Calculations on Cd2PCl (P3m1) with DFT-LDA yield a formation energy from the elements of -0.35 eV per atom.
With DFT-LDA, we obtain for YZrS2 (R-3m) a DOS within ~0.2 eV of EF of 0.476 states/eV per atom and an average Fermi velocity of 7.304 10⁵ m/s.
Calculations on Sc2O3 (C2/m) (at 4 GPa) with PET-MAD-S 1.6 (machine-learned potential) yield a V/N of 11.7 Å³ per atom. Measurements on Sc2O3 (Ia-3) at ambient pressure find a volume of 11.92 Å³/atom (diffraction).
With DFT (PBEsol), we obtain for InGaN2 (P3m1) a V/N of 13.4 Å³ per atom.
Calculations on α-quartz silica (P3221) with revPBE yield a V/N of 13.9 Å³ per atom. In the lab, SiO2 (P3221) shows a volume of 12.58 Å³/atom (diffraction).
With DFT (PBE), we obtain for a 2D sheet of ZrSnS4 an a-axis lattice constant of 3.683 angstrom, a cell length b of 6.483 angstrom, a ⟨dNN⟩ of 2.574 angstrom, a vertical distance between the top and bottom atoms of 2.934 angstrom, a shortest S–neighbor distance in the first coordination shell of 2.569 angstrom and a longest S bond length in the first coordination shell of 2.652 angstrom.
With DFT (PBEsol), we obtain for HfTaTi2O8 (Pmmm) ((001) plane strained biaxially by +1%, remaining dimensions unchanged) a net magnetization of 0.05 Bohr magnetons per atom.
Calculations on Ga2BP3 (Imm2) ((001) plane strained biaxially by +3%, remaining dimensions unchanged) with MACE-MPA-0 (machine-learned potential) yield a strain energy of 16.90 meV per atom and an average in-plane stress (σxx + σyy)/2 (tensile > 0) of 4.860 GPa.
With GLLB-SC, we obtain for TiO2 (titanium dioxide) (P3221) (+0.8% axial strain in the [1-100] direction) a conduction-band effective mass of 1.42 mₑ. Measurements on unstrained TiO2 (anatase, I41/amd) find an electron mass of 1 m_e (smallest effective mass, slightly oxygen-deficient).
Calculations on ZrTiSi4 (Amm2) (-1% axial strain in the [010] direction) with DFT (PBEsol) yield a V/N of 15.2 Å³ per atom.
With WC, we obtain for InAlO3 (R32) (remark: doubtful) a hole eff. mass (directional harmonic avg.) of 1.817 mₑ.
With DFT-LDA, we obtain for CdSc2SnO6 (P-6m2) a formation energy from the elements of -2.45 eV per atom.
With DFT (PBE), we obtain for Mg3ZnO4 (Cmmm) (+1.5% uniaxial strain along [100]) a longest Zn bond length in the first coordination shell of 2.183 angstrom and a mean transverse strain ε_trans of -0.336 %.
With HSE06@PBE, we obtain for HfSiO4 (hafnium silicate) (Ima2) a computed VBM–CBM gap of 6.11 eV. Measurements on HfSiO4 (amorphous) find a band gap of 6.0 eV.
Calculations on Sc3V3Bi2 (Amm2) with PET-OMat-S (machine-learned potential) yield a formation energy from the elements of 0.06 eV per atom.
Calculations on a 2D sheet of MoW3Se8 (biaxially strained in plane by +3%) with DFT (PBEsol) yield an electron affinity (EA) of 4.02 eV.
Calculations on Ga4Se3S (P3m1) with PBEsol+D3(BJ) yield a conduction-band effective mass of 0.12 mₑ.
With DFT (r2SCAN), we obtain for LiRhAl2 (Fm-3m) a V/N of 13.6 Å³ per atom. In experiments on LiRhAl2 (Fm-3m), the volume is 13.35 Å³/atom (diffraction).
Calculations on Cu2InGaSe4 (I-4) with DFT (PBE) yield a V/N of 24.7 Å³ per atom.
With PBEsol0, we obtain for Na4H3F (P4/mmm) a computed direct band gap of 6.533 eV.
Calculations on Ge2SSe (Pmn21) with DFT-LDA yield a hole eff. mass (directional harmonic avg.) of 0.308 mₑ.
Calculations on MnBi (manganese bismuth) (P63/mmc) with MACE-MPA-0 (machine-learned potential) yield a V/N of 22.6 Å³ per atom. In the lab, it shows a volume of 24.50 Å³/atom (diffraction).
With DFT (r2SCAN), we obtain for Ta2Nb2V3N7 (C2/m) (-1.2% biaxial strain in the (001) plane) a DOS within ~0.4 eV of EF of 0.511 states/eV per atom, a strain energy of 3.851 meV per atom and an average in-plane stress (σxx + σyy)/2 (tensile > 0) of -5.108 GPa.
With HSEsol, we obtain for a 2D sheet of PtS2 (platinum disulfide) (lattice parameters set to PtSe2 values) an ionization potential (IP) of 6.83 eV.
With HSE06@PBE, we obtain for Cs3Ta2NbO9 (P-3m1) a computed direct band gap of 3.346 eV.
With RPBE, we obtain for AgAu2Pt (F-43m) (lattice parameters set to AgAu2In values) a DOS within ~0.2 eV of EF of 0.353 states/eV per atom and an average Fermi velocity of 8.202 10⁵ m/s.
With DFT (PBE), we obtain for NbW2ReTe8 (Pmm2) a conduction-band effective mass of 2.25 mₑ.
With PBE+SOC, we obtain for a 2D sheet of MoSSe (biaxially strained in plane by -2%) (remark: doubtful) an ionization potential (IP) of 5.07 eV.
With DFT (PBE), we obtain for Ir2GeSi (P21/m) (remark: doubtful: it includes the strain energy of another functional's geometry) a formation energy from the elements of -0.49 eV per atom.
With DFT (PBEsol), we obtain for Hf2ZrGeO8 (Pmm2) a density of 8.319 g cm⁻³, a ⟨dNN⟩ of 1.951 angstrom, an a-axis lattice constant of 3.494 angstrom, a cell length b of 7.044 angstrom, a cell parameter along the c axis of 5.263 angstrom and a Ge-site bond length averaged over the 4 nearest neighbours of 1.889 angstrom.
With PBE+D3(BJ), we obtain for VNbSe4 (P-6m2) ((0001)-plane biaxial strain: -1.6%) a net magnetization of 0.16 Bohr magnetons per atom.
With vdW-DF-cx, we obtain for willemite-II silicon nitride (I-43d) (at 8 gigapascals) a computed VBM–CBM gap of 3.97 eV. In the lab, Si3N4 (c (cubic), Fd-3m) at ambient pressure shows a band gap of 4.8 eV.